Crystal & Space group & System & observed & Functional & Remark & Result \\
\hline
TaMo3S4Se4 & P3m1, trigonal & - & - & rVV10 & - & a-axis lattice constant 3.320 Å; c-axis lattice parameter 25.48 Å; mass density 6.232 g/cm3; nearest-neighbor distance averaged over all atoms 2.521 Å \\
SrAgSi3 & I4mm, tetragonal & - & - & MACE-MPA-0 (machine-learned potential) & - & C44 34.68 GPa; ν_VRH 0.345; isotropic aggregate VP 4.560 km/s; polycrystalline transverse sound velocity 2.219 km/s; elastic-constant Debye temperature TD 273.9 K \\
Mn3Co4Ge & I4/mmm, tetragonal & biaxially strained by -0.8% in the (100) plane & - & HSE06 & doubtful & volume per atom 12.9 A^3/atom \\
AgCuHfSe3 & Cmcm, orthorhombic & - & - & PBEsol & - & volume per atom 19.7 A^3/atom \\
Mg2NbAg3 & P4/mmm & on the lattice of Mg2NbPd3 & - & HSE06 & - & D(E) averaged from about 0.2 eV below to about 0.2 eV above EF 0.336 states/eV per atom \\
Ba2LaTaO6 & C2/m & - & - & MACE-MPA-0 (machine-learned potential) & - & volume per atom 16.6 A^3/atom \\
In2GaBSb2P2 & Pmm2, orthorhombic & - & - & AM05 & - & theoretical band gap 0.00 eV \\
GaAlO3 & P21/m, monoclinic & - & GaAlO3 (alloy, R-3c): band gap = 6.45 eV (film, XPS energy-loss onset) & mTASK & - & theoretical Eg (direct) 5.829 eV \\
Na4CaSb2 & R-3m & - & - & PET-OMAD-S (machine-learned potential) & - & G_VRH 14.42 GPa; modulus of elasticity (Hill average) 36.00 GPa; C11 49.06 GPa; C12 23.21 GPa; C13 6.91 GPa; C33 45.06 GPa \\
Al3P2As & C222, orthorhombic & - & - & PBEsol & - & directional harmonic mean hole mass ⟨1/mh*⟩⁻¹ 0.305 m0; G_VRH 43.54 GPa; modulus of elasticity (Hill average) 110.9 GPa; ν_VRH 0.274; empirically predicted hardness HV 6.575 GPa \\
Sr2ZnO2Br2 & C2/m, monoclinic & - & - & HSE06 & - & theoretical Eg (direct) 5.150 eV \\
HfIrGe & P-6m2, hexagonal & - & - & r2SCAN & - & formation energy -0.82 eV/atom \\